DFT results

When K2AuAs [Cmcm] (-2% biaxial strain in the (001) plane) is calculated with PBE, the volume per atom is 29.9 A^3/atom.

We ran PET-OMAD-S (machine-learned potential) on SnSc₂Te₄ [I-4m2, #119] and found that its volume per atom is 29.9 A^3/atom.

When HfZrVTe₆ [P3m1, #156] (+3% uniaxial strain along [1-100]) is calculated with PBE+D3(BJ), the volume per atom is 27.0 A^3/atom.

We ran r2SCAN on PtSi [Pm-3m, #221] and found that its volume per atom is 14.3 A^3/atom. Experiment gives PtSi (Pnma) a volume of 14.79 Å³/atom (diffraction).

When CdZn₃Se₄ [P-43m, #215] is calculated with PBEsol, the volume per atom is 23.8 A^3/atom.

We ran PET-MAD-S 1.6 (machine-learned potential) on Al₃GaO₆ [R32, #155] and found that its volume per atom is 8.8 A^3/atom.

We ran EAM (force field) on PdPt₃ [R-3m, #166] and found that its volume per atom is 14.9 A^3/atom.

We ran PET-OMAD-S (machine-learned potential) on Ga₃InSb₄ [P-43m, #215] and found that its volume per atom is 30.0 A^3/atom.